Simulation summary

Q: What does PET-MAD-S 1.6 (machine-learned potential) give for infinite-layer CaCuO2 (under uniaxial strain of +0.75% in the [110] direction) (remark: without LO-TO splitting)?
A: The highest optical phonon frequency at Γ is 585 cm-1.
In the lab, CaCuO2 (infinite-layer, P4/mmm) shows a highest zone-centre phonon of 573 cm⁻¹ (film, 300 K, infrared reflectivity).

Q: What does LAK give for Mg3NSb (space group Pm-3m) (biaxial ε_∥ = -0.8%, (001) plane)?
A: The strain energy per atom is 1.233 meV/atom and the mean in-plane normal stress in the tension-positive convention is -1.449 GPa.

Q: What does rVV10 give for SnBi2Se2Te2 (space group R3m)?
A: The calculated E_gap is 0.00 eV.

Q: What does rVV10 give for TiPt2S5Se (space group P3m1)?
A: The B_0 is 47 GPa.

Task: estimate the PBEsol result for Ti2RhNi (space group P4/mmm).
Answer: mean atomic volume 13.8 Å³ per atom

Task: estimate the HSE06 result for TaZrCrMo3 (space group R3m).
Answer: min. optical phonon freq. at Γ (imag. as negative) 135.7 cm-1

Task: estimate the HSE06 result for ordered Cd0.2Zn0.8Te (space group P3m1) (remark: doubtful: it includes the strain energy of another functional's geometry).
Answer: ΔE_f -0.59 eV/atom

Task: estimate the mBJ result for ordered YSc0.5In0.5N2 (space group Pmmm) (under 10 GPa pressure).
Answer: calculated minimum direct energy gap 1.723 eV

Task: estimate the PBEsol result for La2Co3Ni (space group R-3m).
Answer: c13 90.53 GPa, c33 112.2 GPa, c44 27.55 GPa, highest Γ-point phonon frequency of the simulation cell 232.2 cm-1, maximum atom-resolved spin moment 0.612 μ_B and isotropic Poisson ratio (VRH) 0.407

Task: estimate the PBEsol result for CsBrF6 (space group R-3m).
Answer: ΔE_f -1.63 eV/atom

Q: What does WC give for NiAg8 (space group I4/mmm)?
A: The mean atomic volume is 16.2 Å³ per atom.

Q: What does MVS give for Co4NiPtGa6 (space group I4/mmm) (at 15 GPa)?
A: The calculated E_gap is 0.00 eV.

Q: What does N12-SX give for MnOsAl (space group P4/nmm)?
A: The near-Fermi-level density of states (DOS, window half-width ≈ 0.2 eV) is 0.389 states/eV per atom.

Task: estimate the HSEsol+SOC result for NaScCu2Cl6 (space group R-3) (remark: doubtful).
Answer: electron band mass 2.64 m_e

Task: estimate the revPBE0 result for wurtzite MgTe (space group P63mc) (+1.5% shear strain between [11-20] and [1-100]).
Answer: calculated minimum direct energy gap 4.029 eV
As measured, unstrained MgTe (β, wurtzite, P63mc) has a band gap of 3.49 eV (direct).

Q: What does PBEsol give for Mg5NiO6 (space group C2/m)?
A: The Debye temperature from elastic wave velocities is 843.5 K.